| Formula | Space group | Case | Method | Remark | Result | lab value |
|---|---|---|---|---|---|---|
| InBN₂ | Pmmn | - | DFT (LDA) | - | computed band gap 0.59 eV | - |
| Zr₂O₃S | Pmm2 | +2% biaxial strain in the (001) plane | DFT-PBE | - | hole mass (harmonic mean over directions) 0.686 m_e; energy relative to the unstrained cell 8.201 meV/atom; mean in-plane stress, positive in tension 3.984 GPa | - |
| EuZn₂Ge₂ (europium zinc germanide) | I4/mmm | - | DFT-PBE | - | largest spin moment on one atom 6.564 μB | - |
| Ni₂Ge (nickel germanide) | P6₃/mmc | at 10 GPa | vdW-DF-cx | - | volume 11.1 Å³ per atom | - |
| 2H-SnS2 | P-3m1 | -2.4% biaxial strain in the (0001) plane | DFT (LDA) | - | computed band gap 1.17 eV | unstrained SnS2 (P-3m1): band gap 2.14 eV (300 K, optical absorption) |
| SnVS₂Se₂ | P3m1 | - | rev-vdW-DF2 | - | density of states within about 0.2 eV of the Fermi level 0.412 states/eV per atom; spin polarisation near the Fermi level 77.60 %; largest spin moment on one atom 1.175 μB | - |
| ZnSe | P4/nmm | - | optB88-vdW | doubtful: it includes the strain energy of another functional's geometry | formation energy -0.51 eV per atom | ZnSe (F-43m): formation enthalpy -170.3 kJ/mol |
| BaPbZr₂O₆ (barium lead zirconium oxide) | P4/mmm | - | DFT-PBEsol | - | formation energy -2.97 eV per atom | - |
| K₂AgBr₃ (potassium silver bromide) | P3̄m1 | - | DFT (LDA) | - | volume 28.0 Å³ per atom | - |
| AgLiCSe₃ | Cc | - | DFT-HSE06 | - | computed band gap 1.58 eV | - |
| OsMnO4 | Cmmm | - | DFT-PBEsol | - | density 8.692 g/cm³; mean distance to the nearest neighbour 1.894 Å; lattice constant a 6.382 Å; lattice constant b 6.613 Å; lattice constant c 2.799 Å; mean distance from the Os site to its 6 nearest neighbours 1.971 Å | - |
| ice VIII (H₂O) | - | +1% biaxial strain in the (001) plane | PBE+D3(BJ) | doubtful | shortest distance from O to its first shell of neighbours 0.990 Å; longest distance from O to its first shell of neighbours 0.990 Å | - |